First-principles data

Task: estimate the the Boltzmann equation for a metal (on r2SCAN's electron-phonon coupling, with PBEsol's spin-orbit correction) result for NiIr2 in Immm, #71.
Answer: electron λ_mfp (300 K, r2SCAN, any SOC correction applied) 5.1 nm, phonon-limited electrical resistivity at 300 K 13.48 μΩ cm, electrical resistivity of a square nanowire 8 nm wide at 300 K (r2SCAN, with any SOC correction) 16.9 μΩ cm, Drude momentum relaxation time of electrons at 300 K in r2SCAN, with any spin-orbit coupling correction included 10.9 fs, resistivity anisotropy ρ_max/ρ_min (r2SCAN, with any spin-orbit correction) 1.38 and phonon-limited resistivity at 300 K along the most conductive direction (r2SCAN, with any spin-orbit correction) 11.59 μΩ cm

Q: What does Boltzmann equation in r2SCAN+rVV10 give for Hg3ZnTe4 in I-42m, #121?
A: The off-diagonal share of the lattice thermal conductivity at 300 K from r2SCAN Boltzmann transport is 15.89 % and the mean relative phonon linewidth at 300 K (BTE, r2SCAN) is 7.30 %.

Task: estimate the Boltzmann equation in r2SCAN, with Sn's mass set to 72.6 result for Cd6SnO8 in Fm-3m, #225 (temperature: 300, mass of: Sn, mass: 72.6).
Answer: directionally averaged κ_L at 300 K from the r2SCAN phonon BTE with one element's mass altered 4.29 W m⁻¹ K⁻¹, lattice thermal conductivity along the most conductive direction at 300 K (BTE, r2SCAN, atomic mass of one element changed) 4.29 W m⁻¹ K⁻¹, r2SCAN BTE phonon thermal conductivity κ_ph in the direction of poorest heat conduction at 300 K, with one element assigned a different mass 4.29 W m⁻¹ K⁻¹, κ_lat anisotropy ratio (max/min) at 300 K from the r2SCAN phonon BTE with mass substitution on a single element 1.00, κ_lat (avg., isotopically pure, 300 K, r2SCAN-BTE, mass of one element modified) 4.32 W m⁻¹ K⁻¹ and r²SCAN BTE mode-averaged phonon linewidth normalized by frequency at 300 K with mass substitution on one element 4.74 %

Task: estimate the HSE06 result for Ba6BiP3 in P2_1/m, #11.
Answer: computed bandgap 0.97 eV

Q: What does Meep, on r2SCAN give for Pd6S in P-31c, #163?
A: The wire-grid polarizer extinction ratio at 193 nm is 14.1 dB and the wire-grid polarizer transmittance at 193 nm is 25 %.

Task: estimate the r2SCAN+rVV10 result for Pr3Mg2Zn9 in Immm.
Answer: K_0 70 GPa

Q: What does r2SCAN give for the (100) surface of Ag2CuCoO4 in P2/m (remark: may be polar)?
A: The surface formation energy is 0.94 J/m^2.

Q: What does r2SCAN give for Cu2ZnSiS4 in Pc?
A: The κ_ph,a (300 K, r2SCAN BTE) is 6.74 W m⁻¹ K⁻¹, the lattice thermal cond. κ_latt ∥ b (T = 300 K, r2SCAN, Boltzmann eq.) is 5.77 W m⁻¹ K⁻¹, the c-axis phonon thermal conductivity κ_ph at T = 300 K (Boltzmann transport equation, r²SCAN meta-GGA) is 6.18 W m⁻¹ K⁻¹, the Λ_50 at 300 K (phonon BTE, r2SCAN) is 184.2 nm, the isotopically pure average lattice thermal conductivity at 300 K (r2SCAN, BTE) is 6.18 W m⁻¹ K⁻¹ and the 4ph scattering rate Γ_4ph normalised by the total rate for heat-carrying modes at 300 K (BTE with r2SCAN force constants) is 12.0 %.

Task: estimate the Boltzmann equation in r2SCAN+rVV10, with Nd's mass set to 40.1 result for Nd2GeBr2 in P-3m1, #164 (temperature: 300, mass of: Nd, mass: 40.1).
Answer: directionally averaged κ_L at 300 K from the r2SCAN phonon BTE with one element's mass altered 4.57 W m⁻¹ K⁻¹, lattice thermal conductivity along the most conductive direction at 300 K (BTE, r2SCAN, atomic mass of one element changed) 6.38 W m⁻¹ K⁻¹, r2SCAN BTE phonon thermal conductivity κ_ph in the direction of poorest heat conduction at 300 K, with one element assigned a different mass 0.97 W m⁻¹ K⁻¹, κ_lat anisotropy ratio (max/min) at 300 K from the r2SCAN phonon BTE with mass substitution on a single element 6.56, κ_lat (avg., isotopically pure, 300 K, r2SCAN-BTE, mass of one element modified) 4.64 W m⁻¹ K⁻¹ and r²SCAN BTE mode-averaged phonon linewidth normalized by frequency at 300 K with mass substitution on one element 2.08 %

Task: estimate the the bands' velocities (r2SCAN, with PBEsol's spin-orbit correction) result for TiVSnC in P-3m1, #164.
Answer: intraband plasma energy at the r2SCAN level 3.96 eV

Task: estimate the HSE06, on the structure from r2SCAN+U, of the electrons alone, at long wavelengths result for Fe9O10 in P-1, #2.
Answer: linear birefringence 0.308 and optical index n 2.392

Task: estimate the r2SCAN result for Y2ZrO5 in Pnma, #62.
Answer: volume per atom 13.6 Å3/atom

In the lab, MgMn6Sn6 (P6/mmm) shows an ordered moment of 2.32 μB (powder, for Mn, 2 K, neutron diffraction).
Q: What does r2SCAN give for MgMn6Sn6 in P6/mmm, #191?
A: The largest atomic magnetic moment is 3.68 μB, the magnetic polarization J is 0.00 T, the Fermi-level spin polarization magnitude is 0.00 % and the magnetic energy difference ΔE = E_other − E_FM (lowest-energy other order) is -34 meV per magnetic atom.

In the lab, ZrSiO4 (zircon, I41/amd) shows a bulk modulus of 224.9 GPa (single crystal, 300 K, single-crystal X-ray diffraction in diamond-anvil cell).
Task: estimate the r2SCAN+rVV10 result for scheelite-type ZrSiO4.
Answer: K_0 252 GPa

Q: What does r2SCAN give for Cu2MgSnTe4 in I-42m, #121?
A: The largest eigenvalue of κ_lat (r2SCAN, phonon BTE, T = 300 K) is 6.40 W m⁻¹ K⁻¹.

Q: What does r2SCAN, with independent particles give for LaAg2In in Fm-3m, #225?
A: The film k at 248 nm is 2.15 and the film refractive index at 248 nm is 1.70.

Q: What does AMSET without the carriers' screening of phonons (r2SCAN's bands fitted to HSE06's, with spin-orbit coupling) give for Y6WO12 in R-3?
A: The POP share of the total electron scattering rate at 900 K (pure crystal) is 49 %, the thermoelectric power factor (PF) anisotropy ratio, best/worst axis, with electron doping optimised for the best axis (AMSET, T = 900 K) is 2.3, the (S²σ)_max along the best-performing axis (n-type, T = 900 K, AMSET) is 0.3 μW/(cm K²), the AMSET n-type conductivity at 900 K for n = 10¹⁹ cm⁻³ is 0.00 S/cm and the AMSET carrier mobility at an n-type doping level of 10¹⁹ cm⁻³ and T = 900 K is 0.0 cm²/(V s).

Task: estimate the r2SCAN+rVV10 result for LiSr4CuO4(CO3)2 in I-42m.
Answer: calculated density 4.58 g/cc, E_compound − E_competing phases -21 meV atom⁻¹ and E_coh 5.59 eV atom⁻¹

Q: What does the bands' velocities (r2SCAN, with PBEsol's spin-orbit correction) give for SrIrIn4 in Pmma, #51?
A: The plasma frequency (r2SCAN, with any SOC correction) is 3.17 eV.

Q: What does PBEsol give for the Ti4MoTe4 (210) surface in I4/m, #87?
A: The surface formation energy is 0.57 J/m^2.

Q: What does r2SCAN give for Mg2WN3 in C2/c, #15?
A: The mean absorption cross section per unit volume of a small sphere in water at wavelengths from 400 to 700 nm is 9.6 μm² per μm³.

Q: What does r2SCAN give for Ti2GeN in P63/mmc?
A: The shear modulus of elasticity is 95 GPa and the tensile modulus is 242 GPa.

Q: What does r2SCAN give for FeCoB3 in Cmcm, #63?
A: The ΔE_f is -0.10 eV atom⁻¹.

Q: What does HSE06 give for InSiS3 in R-3, #148?
A: The computed minimum direct energy gap is 2.86 eV and the computed SOC-corrected band gap is 2.26 eV.